DFT results

rock-salt CaSe (Fm-3m), Na on Ca's site by the study of a defect (r2SCAN, against HSE06's band edges, with one trapped carrier's self-interaction removed) → defect formation energy for a midgap Fermi level, minimized over the allowed atomic chemical potentials -0.35 eV
AlAs (1.5 µm, 5e15 cm⁻³ doping) by VASP (PBE) (remark: an upper limit) → base-10 logarithm of the tunnel current density at breakdown -20 A/cm²
AlIn3Sb4 at +1% strain by VASP (HSE06, coarse mesh) → spontaneous radiative recombination coefficient B 1.04 10⁻¹⁰ cm³/s, log10 of the direct hole Auger coefficient C_p -29.31 cm⁶/s, energy offset of the lowest satellite valley (X or L) 0.404 eV
CaRh2B2 (Fddd) by r2SCAN → density ρ 6.19 g/cm³, formation energy with respect to competing phases -39 meV/atom, E_coh 5.75 eV per atom, N(E_F) 0.16 per eV per atom
NV⁻ in 3C-SiC with back Sn at (−0.7, −0.7, 0)% strain, 3% ¹³C and 2.1% ²⁹Si by our DFT code (PBE, 216 sites) and PyCCE → ¹³C isotropic hyperfine constant a at the C1 site 81.7 MHz, number of nuclear quantum memories per colour centre 0.550, effective transverse relaxation time T_2* 0.777 µs, T_2^Hahn 1.26 ms
Be4WO7 (P63mc) by PBEsol → atomic volume 9.1 Å^3/atom
Ni₃B₁₂S₈ (R3̄m) by r2SCAN → bulk elastic modulus 118 GPa
titania (Pmmn) by rev-vdW-DF2 → calculated electronic band gap 3.00 eV [lab value: TiO2 (phase not stated): band gap 3.1 eV (approximate)]
ZnSnAs₂P₁₂ (Pnma), point defect Hᵢ by the study of a defect (r2SCAN, against HSE06's band edges) → defect formation energy for a midgap Fermi level, minimized over the allowed atomic chemical potentials 1.59 eV, formation energy of interstitial H⁺ with the Fermi level at the valence band maximum 0.77 eV
H–Si–CH₂–Si(O)–OH dimer under −1% strain by PBE → strain and crowding energy E_strain+crowding 0.88 eV per dimer, ionisation energy I 4.75 eV
Na₄V₂O₇ (C2) by HSE06 → calculated direct gap E_g^dir 5.24 eV
ThCr₂Si₂ (I4/mmm) by PBE → maximum local moment m_max 2.29 μ_B, magnetisation μ_0M 0.00 T, Fermi-level spin polarization magnitude 0.0 %, magnetic energy difference ΔE = E_other − E_FM (lowest-energy other order) -158 meV per magnetic atom [lab value: ordered moment 1.2 μB (for Cr, give or take 0.15, at 1.5 K, by neutron diffraction, on a powder)]